crystal  symmetry  case  theory  remark  calculated band gap [eV]  measured
rock-salt germanium(II) sulfide  Fm-3m  at 2 GPa  rev-vdW-DF2  -  0.0  GeS (orthorhombic layered, Pnma) at ambient pressure: band gap = 1.69 eV (80 K, optical absorption)
Ba3O9Ti2Zr  P-3m1  -  DD-RSH-CAM  -  4.6  -
Ir7Mn2  P-31m  -  PBEsol+DMFT  not the ground state  0.0  -
ZrHfSnS6  P3m1  on the lattice of ZrHfSnSe6  BEEF-vdW  -  1.2  -
CdLi2Se3SiTe  Cm  -  HSE03  -  2.1  -
CdSiO3 (cadmium metasilicate)  P2_1/c  +2% uniaxial strain along [010], other dimensions held  HSEsol  -  4.2  unstrained CdSiO3 (P21/c): band gap = 5.1 eV (powder, 10 K, synchrotron UV-VUV luminescence excitation edge)
PS5W  C2/c  -  GGA-PBEsol  -  0.0  -
As3Hf2Mg2Pt4Sb  C2  -1.6% biaxial strain in the (001) plane  optPBE-vdW  -  0.0  -